{"compound": "scheelite-type LuVO4", "space_group": "I41/a", "method": "optB86b-vdW", "average volume per atom [Å3/atom]": 11, "lab value": "LuVO4 (I41/amd): volume 12.80 Å³/atom (298 K, diffraction)"}
{"compound": "NbAsS", "space_group": "Immm", "method": "PET-MAD-S 1.6 (machine-learned potential)", "average volume per atom [Å3/atom]": 18}
{"compound": "Mg2CoZnCu2", "space_group": "C2/m", "method": "HSE06 hybrid DFT", "D(E) averaged from about 0.4 eV below to about 0.4 eV above EF [states/eV per atom]": 0.316, "G_Hill [GPa]": 41.55, "VRH-averaged elastic modulus E [GPa]": 109.0, "highest zone-center phonon frequency of the computed cell [cm⁻¹]": 308.3, "ΔH_mix relative to Mg2CoZn3 (R-3m) and Mg2CoCu3 (R-3m) [meV per atom]": -39.40, "νH": 0.312}
{"compound": "Cs2Li2HfSe4", "space_group": "C222", "method": "DFT (PBEsol)", "conduction-band effective mass [m_e]": 0.88}
{"compound": "K2InGaH4", "space_group": "Amm2", "method": "DFT-LDA", "heat of formation [eV atom⁻¹]": -0.3}
{"compound": "ZrAu4Ag", "space_group": "C2/m", "method": "AM05", "remark": "doubtful: the cells may differ in a second way, such as a distortion that only some of them made, so their differences needn't come from the stated change", "D(E) averaged from about 0.2 eV below to about 0.2 eV above EF [states/eV per atom]": 0.471}
{"compound": "vacancy-ordered double perovskite Rb2SnCl6", "method": "r2SCAN meta-GGA", "crystallographic density Dx [g/cm3]": 3.163, "mean nearest-neighbor separation [Å]": 2.704, "lattice parameter along the a axis [Å]": 10.18, "average of the 6 shortest interatomic distances from the Sn site [Å]": 2.448, "lab value": "a = 10.02 Å (single crystal, 105 K, single-crystal X-ray diffraction)"}
{"compound": "MgCdSi2SbP3", "space_group": "P1", "method": "HSE06 hybrid DFT", "remark": "doubtful: it includes the strain energy of another functional's geometry", "ΔH_mix relative to MgCdSi2P4 (I-4) and MgCdSi2Sb4 (I-4) [meV per atom]": 34.63}
{"compound": "TiIr7", "space_group": "Fm-3m", "method": "MS-B86bl", "D(E) averaged from about 0.2 eV below to about 0.2 eV above EF [states/eV per atom]": 0.575}
{"compound": "In5As2Sb3", "space_group": "Imm2", "system": "-3% biaxial strain in the (001) plane", "method": "DFT (PBEsol)", "remark": "without LO-TO splitting", "maximum zone-center phonon frequency (no LO-TO splitting) [cm⁻¹]": 216}
{"compound": "GaAl3P2Bi2", "space_group": "R3m", "method": "r2SCAN meta-GGA", "average volume per atom [Å3/atom]": 26}
{"compound": "RhP", "space_group": "Pnma", "method": "r2SCAN meta-GGA", "crystallographic density Dx [g/cm3]": 7.981, "mean nearest-neighbor separation [Å]": 2.325, "lattice parameter along the a axis [Å]": 5.499, "lattice parameter b [Å]": 3.463, "lattice parameter c [Å]": 5.850, "average of the 10 shortest interatomic distances from the Rh site [Å]": 2.610}
{"compound": "LuLaN2", "space_group": "R-3m", "method": "MS0", "remark": "doubtful: it includes the strain energy of another functional's geometry", "heat of formation [eV atom⁻¹]": -1.6}
{"compound": "VOCl2Br", "space_group": "C2/m", "method": "HSE06+D3(BJ)", "remark": "doubtful", "harmonic mean of the directional hole effective masses [m_e]": 1.193}
{"compound": "Ca3NSb", "space_group": "P63/mmc", "method": "WC", "harmonic mean of the directional hole effective masses [m_e]": 0.160}
{"compound": "SrPdNiZn", "space_group": "R3m", "method": "DFT (PBEsol)", "D(E) averaged from about 0.2 eV below to about 0.2 eV above EF [states/eV per atom]": 0.633, "Fermi velocity averaged over the Fermi surface [10⁵ m/s]": 4.340, "G_Hill [GPa]": 21.21, "VRH-averaged elastic modulus E [GPa]": 57.54, "elastic stiffness constant C11 [GPa]": 157.9, "elastic stiffness constant C12 [GPa]": 84.44}
{"compound": "Sr2RhGaN", "space_group": "P4/mmm", "method": "optB88-vdW", "D(E) averaged from about 0.2 eV below to about 0.2 eV above EF [states/eV per atom]": 0.616}
{"compound": "BaNi2Sn2O7", "space_group": "I4/mmm", "method": "DFT (PBEsol)", "remark": "not the ground state", "D(E) averaged from about 0.4 eV below to about 0.4 eV above EF [states/eV per atom]": 0.168, "electron spin polarization in an energy window around EF [%]": -11.38, "highest spin moment of any atom [Bohr magnetons]": 1.505}
{"compound": "PNSe", "space_group": "I212121", "method": "HSE06 hybrid DFT", "computed min. direct gap [eV]": 2.984}
{"compound": "TaVMn4Ga2", "space_group": "I4/mmm", "method": "DFT (PBEsol)", "remark": "doubtful: the cell and its end members may not have kept one structure", "ΔH_mix relative to TaMn2Ga (P4/mmm) and VMn2Ga (P4/mmm) [meV per atom]": 16.32}
{"compound": "Sn6AsP5", "space_group": "Cm", "method": "rev-vdW-DF2", "remark": "doubtful: the gap is so narrow that the bands may be inverted", "conduction-band effective mass [m_e]": 0.08}
{"compound": "MgHgSi2As4", "space_group": "I-4", "method": "r2SCAN meta-GGA", "conduction-band effective mass [m_e]": 0.10}
{"compound": "SrEuCu2As2", "space_group": "P-3m1", "system": "same cell size and shape as SrCaCu2As2", "method": "DFT (PBEsol)", "net magnetic moment μ [μ_B/atom]": 1.2}
{"compound": "CsLuScF7", "space_group": "Amm2", "method": "r2SCAN meta-GGA", "highest zone-center phonon frequency of the computed cell [cm⁻¹]": 516.7, "ΔH_mix relative to CsSc2F7 (Cmmm) and CsLu2F7 (Cmmm) [meV per atom]": 6.910}
{"compound": "CaCl2", "space_group": "Fm-3m", "method": "r2SCAN meta-GGA", "heat of formation [eV atom⁻¹]": -2.7, "lab value": "CaCl2 (Pnnm): formation enthalpy -795.7 kJ/mol (298 K, experimental value from the JANAF tables)"}
{"compound": "RbAgMgCl4", "space_group": "I4mm", "system": "same cell size and shape as RbKMgCl4", "method": "rSCAN", "computed min. direct gap [eV]": 3.499}
{"compound": "MgZnO2", "space_group": "P-4m2", "system": "(001) in-plane biaxial strain of +2%", "method": "DFT (PBEsol)", "average volume per atom [Å3/atom]": 12}
{"compound": "SrMg2PtGa", "space_group": "I4mm", "method": "MS2", "heat of formation [eV atom⁻¹]": -0.5}
{"compound": "TlSe-type TlInTe2", "method": "DFT-LDA", "computed min. direct gap [eV]": 0.622}
{"compound": "YCuIn", "space_group": "C2/m", "method": "r2SCAN meta-GGA", "D(E) averaged from about 0.2 eV below to about 0.2 eV above EF [states/eV per atom]": 0.511, "intraband plasma frequency ωp (isotropic average) [eV]": 3.959, "direction-averaged ρλ [10⁻¹⁶ Ω m²]": 16.79}
{"compound": "MgLa2GaN", "space_group": "P4/mmm", "method": "HSE06 hybrid DFT", "remark": "without LO-TO splitting", "maximum zone-center phonon frequency (no LO-TO splitting) [cm⁻¹]": 461}
{"compound": "PbSiP2", "space_group": "I-42d", "method": "HSE06 hybrid DFT", "remark": "doubtful: the cell is unstable against strain in DFT", "elastic stiffness constant C11 [GPa]": 137.1, "elastic stiffness constant C12 [GPa]": 66.95, "elastic stiffness constant C13 [GPa]": 44.41, "elastic stiffness constant C33 [GPa]": 50.92, "elastic stiffness constant C44 [GPa]": 24.99}